Calculated properties

We ran HSE on Al5 As4 In2 P3 (No. 160) (biaxially strained by +1% in the (0001) plane) and found that its theoretical energy band gap is 1.69 eV.

When Hf3 O8 Sn1 (No. 12) is calculated with r²SCAN+rVV10, the theoretical energy band gap is 3.40 eV.

We ran HSE on LaAuSO2 (P21) and found that its theoretical energy band gap is 2.25 eV.

We ran r²SCAN+D3(BJ) on Se1 Te2 (No. 160) (biaxially strained by -2% in the (0001) plane) and found that its theoretical energy band gap is 0.62 eV.

When Na2 P2 Th1 (No. 164) ([0001] axis strained uniaxially by +3%) is calculated with r²SCAN+SOC, the theoretical energy band gap is 1.66 eV.

In experiments on unstrained Ba1 Nb2 O6 (C2221), the band gap is 3.84 eV (powder, diffuse reflectance). When Ba1 Nb2 O6 (No. 12) (uniaxially strained by -2.4% along [001], zero transverse strain) is calculated with r²SCAN, the theoretical energy band gap is 3.86 eV.

We ran HSE on Co1 Nb10 Rh1 (No. 12) (biaxially strained by +3% in the (100) plane) and found that its theoretical energy band gap is 0.00 eV.

We ran WC on Mg1 O1 Sr3 (No. 221) and found that its theoretical energy band gap is 0.00 eV.

We ran LDA on N2 Nb1 Ti1 Zr2 (No. 38) (keeping the HfZr2TiN2 lattice) and found that its theoretical energy band gap is 0.00 eV.

We ran GGA-PBEsol on Cd4SSe3 (Pm) (-0.8% biaxial strain in the (001) plane) and found that its theoretical energy band gap is 0.60 eV.

When MoSi2-type Ti2Zn is calculated with LDA, the theoretical energy band gap is 0.00 eV.

We ran LDA (VWN) on Mo1 P2 Si2 Ta1 (No. 99) and found that its theoretical energy band gap is 0.00 eV.

We ran HSE on Na1 P1 Pt1 S4 (No. 140) and found that its theoretical energy band gap is 2.70 eV.

When As3 Ba1 (No. 12) (+1.6% (001) biaxial strain, out-of-plane dimension fixed) is calculated with r²SCAN, the theoretical energy band gap is 0.00 eV.

We ran HSE on Ba2 H6 Zn1 (No. 164) (biaxially strained by -1.2% in the (0001) plane) and found that its theoretical energy band gap is 2.55 eV.

When Bi4 O4 Se3 (No. 38) (biaxially strained by -3.6% in the (010) plane) is calculated with HLE16, the theoretical energy band gap is 1.07 eV.

In experiments on ZnSe0.5Te0.5 (alloy, F-43m), the band gap is 2.3 eV. We ran HSE on Zn2SeTe (I-42d) and found that its theoretical energy band gap is 2.22 eV.

When ordered MgS0.5Te0.5 (No. 160) is calculated with HISS+SOC, the theoretical energy band gap is 2.43 eV.

Measurements on unstrained In2 S3 (I41/amd) find a band gap of 2.12 eV (powder, optical characterisation). When In2 S3 (No. 44) ([100] axis strained uniaxially by -1%) is calculated with HSE, the theoretical energy band gap is 1.89 eV.

When Be3 Te5 Zn2 (No. 119) is calculated with r²SCAN, the theoretical energy band gap is 2.29 eV.

Experiment gives C1 Si1 (phase not stated) at ambient pressure a band gap of 3.26 eV. We ran HSE on C1 Si1 (No. 8) (at p = 3 GPa) and found that its theoretical energy band gap is 0.00 eV.

We ran DD-RSH-CAM on Bi3 Br2 I1 Sr6 (No. 12) (+4.5% (001) biaxial strain, out-of-plane dimension fixed) and found that its theoretical energy band gap is 1.71 eV.

When Al2 Bi1 Sb1 (No. 115) is calculated with r²SCAN0, the theoretical energy band gap is 2.08 eV.

When O4 P1 Ta1 (No. 38) is calculated with r²SCAN, the theoretical energy band gap is 1.69 eV.

When ordered Sr0.5Ca0.5S (No. 123) is calculated with WC, the theoretical energy band gap is 2.26 eV.

When In3 N1 Sb2 (No. 119) is calculated with HSEsol, the theoretical energy band gap is 0.00 eV.

Measurements on CdSe0.8Te0.2 (alloy, P63mc) find a band gap of 1.56 eV (film, optical absorption). When ordered CdSe0.8Te0.2 (No. 160) is calculated with HSE, the theoretical energy band gap is 0.87 eV.

We ran M06-SX on CaGa2Te4 (P-42m) and found that its theoretical energy band gap is 1.40 eV.

In the lab, Cu2 S4 Si1 Sr1 (P3121) shows a band gap of 3.04 eV (powder, 295 K, diffuse reflectance). We ran PBE0 on Cu2 S4 Si1 Sr1 (No. 121) and found that its theoretical energy band gap is 3.24 eV.

When Be2SSe (I-42d) (+0.8% uniaxial strain along [100]) is calculated with RS-DDH, the theoretical energy band gap is 3.91 eV.

We ran DD-RSH-CAM on InGaAl2N4 (R-3m) (at 20 GPa) and found that its theoretical energy band gap is 4.63 eV.

When Sr3CaSe8 (P2) is calculated with HSE, the theoretical energy band gap is 1.45 eV.